DFT results

BEEF-vdW predicts that a neutral Ca monovacancy (11-fold site) in tetragonal Ca4Ag3Bi8 intermetallic (space group P-4m2, no. 115) (30-atom supercell) has a density of electronic states g(E) within roughly 0.4 eV on either side of the Fermi level of 0.515 states/eV per atom.
GGA-PBEsol predicts that a (100) surface slab of calcium cobalt arsenide (CaCo4As2) (around 14 Å in thickness, indices relative to the ordered structure's axes, outermost As exchanged for Bi) has a nearest-neighbor distance averaged over all atoms of 2.417 angstrom, a geometric thickness (center to center of the outermost atoms) of 15.80 angstrom and a distance from a substituted site to the nearest host atom in the film of 2.532 angstrom.
GGA-PBEsol gives Hf substituting for Ca in tetragonal calcium nickel gallium silicide (Ca2Ni3GaSi4) (space group P-4m2, no. 115) (on 1 of 8 sublattice sites) a density of electronic states g(E) within roughly 0.4 eV on either side of the Fermi level of 0.372 states/eV per atom.
GGA-PBEsol predicts that the (101) facet of tetragonal RhCo2Ni2Al5 intermetallic (space group P4/mmm, no. 123) (d_slab = 8.4 Å) has a surface energy per unit area of 2.72 J m⁻².
r²SCAN gives the (010) facet of orthorhombic lead cadmium tin telluride (PbCdSnTe3) (space group Imm2, no. 44) (d_slab = 12.6 Å) an IP of 4.32 eV.
GGA-PBEsol gives an orthorhombic Ga2AlN2As(100) slab (space group Imm2, no. 44) (d_slab = 5.1 Å) a work function Φ of 4.26 eV.
HSE gives the (010) facet of orthorhombic CaZrO3 (calcium zirconium oxide) (space group Cmcm, no. 63) (d_slab = 5.2 Å) a nearest-neighbor distance averaged over all atoms of 2.078 angstrom, a geometric slab thickness excluding atomic radii of 4.241 angstrom and a smallest interatomic separation of 2.042 angstrom.
r²SCAN gives a monoclinic TiSi3C4(010) slab (space group Cm, no. 8) (d_slab = 7.8 Å) a theoretical band gap Eg of 1.31 eV.
GGA-PBEsol gives P substituting for Ge (next to 2 Ge and 2 Sn) in monoclinic tin germanide (SnGe) (space group Cm, no. 8) (on 1 of 18 sublattice sites) a ΔE_sub of 0.32 eV.
HSE predicts that F substituting for Cl (site 4 of 4) in monoclinic KMo2O2Cl7 (space group C2/c, no. 15) (on 1 of 14 sublattice sites) has a theoretical largest spacing between adjacent energy levels near the Fermi level of 2.686 eV, a theoretical E_LUMO − E_HOMO of 2.686 eV, a M_tot per cell of 4 μB and a maximum local spin moment of 0.478 μB.
SevenNet-l3i5 (machine-learned potential) predicts that a neutral Fe monovacancy (site 1 of 2) in monoclinic thallium iron sulfide (Tl2Fe3S4) (space group C2/m, no. 12) (pure-element reservoirs, 36-atom supercell) has a defect formation enthalpy ΔHf of 0.57 eV.
WC predicts that FePd3 (space group I4/mmm) has a net spin moment of 1.01 μB/atom. In the lab, FePd3 (Pm-3m) shows a net moment of 1.1 μB/atom (reduced to 0 K, by magnetic induction measurements).
HSE gives a tetragonal Sn4PSe3(100) slab (space group I4/mmm, no. 139) (d_slab = 14.5 Å) a work function Φ of 4.34 eV.
r²SCAN gives a neutral Mg vacancy (11-fold site) in Mg5RhAg (space group P4/mmm) (28-atom cell) an average outward displacement of the defect's nearest neighbors of -0.258 angstrom and a largest displacement of a host atom of 2.694 angstrom.
DFT-LDA gives a neutral Hf monovacancy (site 1 of 3) in triclinic Hf3Zr4CN6 (space group P1, no. 1) (pure-element reservoirs, 28-atom supercell) (remark: doubtful: it includes the strain energy of another functional's geometry) a defect formation enthalpy ΔHf of 3.67 eV.
GGA-PBEsol gives K2PbSnAs2 (space group P3m1) a direction-averaged hole mass mh (harmonic mean) of 0.335 m_e, an arithmetic mean of the Voigt and Reuss shear moduli of 15.48 GPa, an E_Hill of 38.72 GPa, an elastic modulus C11 of 52.68 GPa and an elastic modulus C12 of 17.39 GPa.